At the DFT-LDA level, orthorhombic Al₃PdRu₂ (#65) shows an average volume per atom of 13.1 A^3/atom.

According to DFT-LDA, Rb3YCl6 (R-3) (on the lattice of Rb3YBr6) has a lowest zone-centre optic mode frequency (negative when imaginary) of 54.36 cm⁻¹.

At the PET-OMat-S (machine-learned potential) level, rhombohedral V₂ZnCa₃O₈ (#166) shows an average volume per atom of 13.0 A^3/atom.

According to DFT-LDA, monoclinic GaInS₂Te (#9) (remark: doubtful: it includes the strain energy of another functional's geometry) has an E_f of -0.54 eV/atom.

At the r2SCAN+rVV10 level, tetragonal Ir₂VTa (#119) (in the unit cell of TaCoIr₂) shows a D(E) averaged from about 0.2 eV below to about 0.2 eV above E_F of 0.780 states/eV per atom and an average electron speed at the Fermi level of 3.554 10⁵ m/s.

According to N12, cubic Os₃Nb (#221) has a lowest zone-centre optic mode frequency (negative when imaginary) of 101.4 cm⁻¹.

According to HISS, orthorhombic Pt₄MoV (#47) (in the unit cell of NbMoPt₄) has a D(E) averaged from about 0.2 eV below to about 0.2 eV above E_F of 0.438 states/eV per atom.

According to DFT-LDA, CsRbTe (F-43m) has a harmonic mean of the directional hole effective masses of 1.997 m0, a modulus of rigidity (Hill average) of 5.07 GPa, an isotropic Young's modulus in the Voigt–Reuss–Hill (VRH) scheme of 13.81 GPa, an elastic stiffness c11 of 25.19 GPa and an elastic stiffness c12 of 12.46 GPa.

According to DD-r2SCANH, monoclinic Lu₂LaCs₃S₆ (#8) has a calculated minimum direct band gap of 4.356 eV.

When GaN (P63mc) at ambient pressure is measured, the volume is 11.52 Å³/atom (diffraction). At the GFN1-xTB (tight binding) level, tetragonal GaN (#136) (at 8 GPa) shows an average volume per atom of 12.6 A^3/atom.

At the HSE level, orthorhombic Al₂GaScN₄ (#65) (at 4 GPa) shows a calculated minimum direct band gap of 3.589 eV.

At the HSE06+BSE level, trigonal Cs₃FBr₂ (#164) shows a lowest direct exciton binding energy of 0.888 eV, a first bright exciton energy E_X of 4.663 eV and a n(589 nm) with excitonic effects of 1.756.

At the r²SCAN level, Ga3P2As (Pmn21) shows an average volume per atom of 21.0 A^3/atom.

At the Tersoff (force field) level, trigonal ordered Si₀.₄₃₇₅Ge₀.₅₆₂₅ (#156) ([0001] axis strained uniaxially by +2.4%) shows an average volume per atom of 21.8 A^3/atom.

At the GGA-PBEsol level, W2TiSi2C5 (R3m) (+1% uniaxial strain along [0001]) shows a D(E) averaged from about 0.2 eV below to about 0.2 eV above E_F of 0.357 states/eV per atom, a strain energy per atom of 1.208 meV/atom and a σ_uniaxial (tensile > 0) of 3.437 GPa.

Measurements on Ga2Sc (Imma) find a volume of 18.06 Å³/atom (diffraction). According to DFT-LDA, orthorhombic Ga₂Sc (#63) has an average volume per atom of 17.2 A^3/atom.

At the B3LYP+SOC level, tetragonal ordered Mg₀.₅Hg₀.₅Te (#115) (+1% (001) biaxial strain) shows a calculated energy band gap of 1.20 eV.

At the HSE level, Pd5Ge (R32) (on the lattice of Pd5Sn) shows a lowest zone-centre optic mode frequency (negative when imaginary) of -37.99 cm⁻¹.

At the r²SCAN level, rock-salt ScS (Fm-3m) (+3.6% uniaxial strain along [110]) shows a D(E) averaged from about 0.2 eV below to about 0.2 eV above E_F of 0.514 states/eV per atom, an average electron speed at the Fermi level of 7.269 10⁵ m/s, a strain energy per atom of 8.911 meV/atom and a σ_uniaxial (tensile > 0) of 4.370 GPa.

At the r2SCAN+D4 level, Te2SeSO8 (Cm) shows a harmonic mean of the directional hole effective masses of 3.510 m0.

According to HSE, Pt5Ag (P4/mmm) has a lowest zone-centre optic mode frequency (negative when imaginary) of 39.95 cm⁻¹.

According to DD-r2SCANH, Mg2Zn2S3Te (Amm2) (at 1 GPa) has a calculated energy band gap of 2.68 eV.

At the SG4 level, CaHg2 (Imma) shows a calculated energy band gap of 0.00 eV.

According to DFT-LDA, trigonal Al₃Ga₂InAs₆ (#156) (in the unit cell of InGa₂Al₃P₆) has a calculated energy band gap of 0.70 eV.